{"formula": "SnPbAl₄O₈", "sg": "Pm", "xc": "PBEsol", "volume [Å^3/atom]": 14.1}
{"formula": "In₃AlGa₂N₆", "sg": "P31m", "xc": "GFN1-xTB (tight binding)", "volume [Å^3/atom]": 14.9}
{"formula": "Sc₂AsPO₈", "sg": "I4̄m2", "xc": "optB88-vdW", "volume [Å^3/atom]": 11.3}
{"formula": "zinc-blende Si₀.₅Ge₀.₅", "sg": "F4̄3m", "xc": "GFN1-xTB (tight binding)", "volume [Å^3/atom]": 23.1}
{"formula": "CoNiH₂", "sg": "P4/mmm", "xc": "PET-OMat-S (machine-learned potential)", "volume [Å^3/atom]": 6.4}
{"formula": "ordered GaAs₀.₂Sb₀.₈", "sg": "Cm", "xc": "r2SCAN", "volume [Å^3/atom]": 27.6}
{"formula": "BaPb₃", "sg": "R3̄m", "xc": "PBE", "volume [Å^3/atom]": 34.8}
{"formula": "Sb₂Se₂Te", "sg": "R3m", "observed": "volume 28.79 Å³/atom (diffraction)", "xc": "MACE-MPA-0+D3(BJ) (machine-learned potential)", "volume [Å^3/atom]": 27.9}
{"formula": "Pd", "observed": "volume 14.75 Å³/atom (diffraction)", "xc": "PBE", "volume [Å^3/atom]": 15.3}
{"formula": "TaSnSe₄", "sg": "P2/m", "xc": "PBE+D3(BJ)", "volume [Å^3/atom]": 24.1}
{"formula": "Li₂RuSb₂", "sg": "Cmcm", "xc": "PBEsol", "volume [Å^3/atom]": 20.9}
{"formula": "Be₂CdZnTeSe₃", "sg": "Cm", "xc": "PET-OMat-S (machine-learned potential)", "volume [Å^3/atom]": 23.0}
{"formula": "L12 CuPt₃", "xc": "revPBE", "volume [Å^3/atom]": 15.0}
{"formula": "B20 AuBe", "observed": "volume 12.71 Å³/atom (diffraction)", "xc": "PET-MAD-S 1.6 (machine-learned potential)", "volume [Å^3/atom]": 13.0}
{"formula": "ordered Ge₀.₉Sn₀.₀₅Si₀.₀₅", "sg": "Cm", "xc": "PET-OMat-S (machine-learned potential)", "volume [Å^3/atom]": 24.3}
{"formula": "Ni", "observed": "volume 10.94 Å³/atom (diffraction)", "xc": "PBE", "volume [Å^3/atom]": 10.9}
{"formula": "CoNiAl₂", "sg": "P2₁", "xc": "PBE", "volume [Å^3/atom]": 12.3}
{"formula": "AuCuSn2", "sg": "P-3m1", "xc": "PBE", "volume [Å^3/atom]": 21.5}
{"formula": "Ag₄Bi₄Se₇S", "sg": "R3m", "xc": "r2SCAN+D4", "volume [Å^3/atom]": 24.2}
{"formula": "ordered HgTe₀.₂₅S₀.₇₅", "sg": "P4̄3m", "xc": "Stillinger-Weber (force field)", "volume [Å^3/atom]": 27.1}
{"formula": "W₃NbC₃", "sg": "Cm", "xc": "PBE", "volume [Å^3/atom]": 11.6}
{"formula": "TiMo4", "sg": "I4/m", "xc": "EAM (force field)", "volume [Å^3/atom]": 15.9}
{"formula": "ordered Sn₀.₅Ge₀.₅Te", "sg": "Cm", "xc": "PBEsol", "volume [Å^3/atom]": 28.4}
{"formula": "CdCl₂", "sg": "R3̄m", "observed": "volume 24.94 Å³/atom (diffraction)", "xc": "PBE+D3(BJ)", "volume [Å^3/atom]": 25.0}
{"formula": "Ge₂Sc₂Te₅", "sg": "P3̄m1", "xc": "rVV10", "volume [Å^3/atom]": 29.8}
{"formula": "PbSiGe₂", "sg": "Cm", "xc": "PET-OMAD-S (machine-learned potential)", "volume [Å^3/atom]": 25.9}
{"formula": "YLu₃O₆", "sg": "Cm", "xc": "PBEsol", "volume [Å^3/atom]": 12.7}
{"formula": "NiAs-type PdTe", "observed": "volume 21.17 Å³/atom (diffraction)", "xc": "MACE-MPA-0 (machine-learned potential)", "volume [Å^3/atom]": 22.4}
{"formula": "HfWCo₂Si₂", "sg": "Pmc2₁", "xc": "PET-OMat-S (machine-learned potential)", "volume [Å^3/atom]": 13.4}
{"formula": "Ge4Te3Se", "sg": "R3m", "xc": "MACE-MPA-0 (machine-learned potential)", "volume [Å^3/atom]": 27.3}
{"formula": "Mg2MnB6", "sg": "C2/m", "xc": "PET-OMat-S (machine-learned potential)", "volume [Å^3/atom]": 8.8}
{"formula": "Ni₁₂Ge₂AlSi", "sg": "I4/mmm", "xc": "MACE-MPA-0 (machine-learned potential)", "volume [Å^3/atom]": 11.2}